First-principles data

Q: What does PBEsol give for a (11-20)-oriented surface of 2H-barium nickelate (11.2 Å slab)?
A: The electron affinity (EA) is 4.16 eV.

Task: estimate the r²SCAN+rVV10 result for La2Co3RuGe4 [P-4m2].
Answer: density of electronic states g(E) within roughly 0.4 eV on either side of the Fermi level 0.575 states/eV per atom, electron spin polarization in an energy window around EF 7.36 % and largest on-site spin moment 0.904 Bohr magnetons

Task: estimate the PBEsol result for a neutral vacant Lu site (Va(Lu)) in lanthanum lutetium oxide [No. 194] (relative to the pure elements, supercell of 30 atoms).
Answer: E_form 13.29 eV

In the lab, CuWO4 (P-1) shows a = 4.71, b = 5.845, c = 4.888 Å (on the paper's own axes).
Q: What does r²SCAN give for triclinic copper(II) tungstate [No. 2] (remark: not the ground state)?
A: The unit cell dimension a is 4.717 angstrom, the b lattice parameter is 4.872 angstrom and the length of lattice vector c is 5.872 angstrom.

Q: What does r²SCAN give for a (101)-oriented surface of Y5Au4Al [No. 123] (13.9 Å slab)?
A: The density of electronic states g(E) within roughly 0.2 eV on either side of the Fermi level is 0.666 states/eV per atom.

Q: What does PET-MAD-S 1.6 (machine-learned potential) give for HfWN2 [No. 174]?
A: The formation enthalpy is -1.07 eV per atom.

Q: What does PBEsol give for AlGa3Se3S2 [Cm]?
A: The density of electronic states g(E) within roughly 0.4 eV on either side of the Fermi level is 0.208 states/eV per atom and the enthalpy of mixing ΔH_mix from the C2/m end members Al4Se3S2 and Ga4Se3S2 is -29.65 meV per atom.

Task: estimate the HSE06 result for a Li atom occupying a Ni lattice site (Li(Ni)) in spinel nickel germanate (on 1 of 8 sublattice sites).
Answer: calculated widest band gap in the vicinity of the Fermi level 2.095 eV, calculated energy gap between occupied and unoccupied states 0.000 eV, total spin moment per cell 13 Bohr magnetons and largest on-site spin moment 1.703 Bohr magnetons

Task: estimate the r²SCAN result for Y5Ru2O12 [No. 12].
Answer: net spin moment 0.26 μB/atom

Task: estimate the MACE-MPA-0+D3(BJ) (machine-learned potential) result for InGaAl3P5 [Imm2].
Answer: G_VRH 40.18 GPa, VRH-averaged elastic modulus E 105.2 GPa, Poisson's ratio (Hill) 0.309, Vickers hardness (empirical model) 6.068 GPa, longitudinal sound speed in the polycrystalline material 6.659 km/s and aggregate shear-wave velocity VS 3.498 km/s

Task: estimate the HSE06 result for the (11-20) surface of LaPt2PdSi2 [P-3m1] (10.5 Å film).
Answer: work function 4.22 eV

Q: What does PBEsol give for a neutral vacant La site (Va(La)) in La2ScPd4Si3 [No. 115] (relative to the pure elements, supercell of 30 atoms)?
A: The E_form is 3.87 eV.

Task: estimate the r²SCAN result for a neutral N vacancy in Sc2NS [P63/mmc] (32-atom cell, from the pure elements).
Answer: E_form 4.89 eV

Q: What does r²SCAN give for a Sr atom occupying a Lu lattice site (Sr(Lu)) in LuCuO2 [No. 194] (on 1 of 8 sublattice sites)?
A: The total spin moment per cell is 1 Bohr magnetons and the largest on-site spin moment is 0.121 Bohr magnetons.

Q: What does r²SCAN+SOC give for a (10-10)-oriented surface of Ru5Ir [No. 189] (12.1 Å slab)?
A: The work function is 4.38 eV.

Task: estimate the PET-OMat-S (machine-learned potential) result for Cs4Mg2Cd2Sb3As [No. 42].
Answer: volume 36.6 Å³/atom

Task: estimate the HSE06 result for an Al atom occupying a Cu lattice site (Al(Cu)) in L11 PtCu (on 1 of 16 sublattice sites).
Answer: density of electronic states g(E) within roughly 0.4 eV on either side of the Fermi level 0.346 states/eV per atom

Q: What does r²SCAN give for the (010) surface of CaLa2ZrO6 [P21/c] (9.0 Å film)?
A: The electron affinity (EA) is 1.78 eV.

Q: What does r²SCAN+SOC give for the (11-20) surface of BaAgZn2 [R-3m] (9.0 Å film)?
A: The surface formation energy is 0.68 J m-2.

Task: estimate the r²SCAN result for a neutral vacant Zr site (Va(Zr)) in Mg3Hf3Zr [No. 176] (28-site supercell).
Answer: density of electronic states g(E) within roughly 0.4 eV on either side of the Fermi level 0.828 states/eV per atom

Q: What does rVV10 give for a Cl atom occupying a S lattice site (Cl(S)) (1-fold site) in PbN2S2 [No. 19] (on 1 of 16 sublattice sites)?
A: The energy of substitution is 0.94 eV.

Q: What does mBEEF give for a (110)-oriented surface of TiIr2In [No. 123] (4.2 Å slab)?
A: The density of electronic states g(E) within roughly 0.2 eV on either side of the Fermi level is 0.794 states/eV per atom.

Q: What does HSE06 give for an In atom occupying a Ru lattice site (In(Ru)) in Ba2LaRuO6 [No. 148] (on 1 of 4 sublattice sites) (remark: not the ground state; doubtful: the moment doesn't fit the electron count, so bands are partly filled on this k-mesh)?
A: The calculated widest band gap in the vicinity of the Fermi level is 1.923 eV, the calculated energy gap between occupied and unoccupied states is 0.000 eV, the total spin moment per cell is 8.25 Bohr magnetons and the largest on-site spin moment is 2.034 Bohr magnetons.

Q: What does HSE06 give for a neutral Pd-on-Au antisite defect (Pd(Au)) (site 2 of 2) in PdAu6Sn [No. 187] (relative to the pure elements, supercell of 24 atoms) (remark: doubtful: it includes the strain energy of another functional's geometry)?
A: The E_form is -0.56 eV.

Task: estimate the PET-OMat-S+D3(BJ) (machine-learned potential) result for Sr3Mg2Cu2As4 [No. 164].
Answer: G_VRH 42.04 GPa, VRH-averaged elastic modulus E 101.3 GPa, elastic constant C11 125.1 GPa, elastic constant C12 33.96 GPa, elastic constant C13 28.82 GPa and elastic constant C33 88.27 GPa

Task: estimate the HSE06 result for Cu2GeSSe2 [No. 36].
Answer: unit cell dimension a 11.67 angstrom, b lattice parameter 6.716 angstrom, length of lattice vector c 6.349 angstrom, density 5.203 g/cm3, mean NN distance 2.313 angstrom and closest atom–atom distance 2.304 angstrom

Task: estimate the r²SCAN result for AuCu2Zn [No. 47].
Answer: volume 13.5 Å³/atom

Q: What does HSE06 give for a neutral vacant La site (Va(La)) (17-fold site) in La4NiGa3 [No. 25] (32-site supercell)?
A: The density of electronic states g(E) within roughly 0.4 eV on either side of the Fermi level is 0.731 states/eV per atom.

Q: What does PBEsol give for a Ge atom occupying a Sb lattice site (Ge(Sb)) in PdNiSb [No. 216] (on 1 of 8 sublattice sites)?
A: The energy of substitution is 0.42 eV.

Task: estimate the r²SCAN result for Mo2Pt4Ni3 [No. 12].
Answer: formation enthalpy -0.25 eV per atom

Task: estimate the r²SCAN result for a (100)-oriented surface of Zr2TaGe2 [No. 127] (10.4 Å slab).
Answer: work function 3.79 eV

As measured, V2O5 (Pmmn) has an electron affinity of 6.46 eV.
Task: estimate the r²SCAN result for the (100) surface of alpha-V2O5 [Pmmn] (3.5 Å film).
Answer: electron affinity (EA) 5.21 eV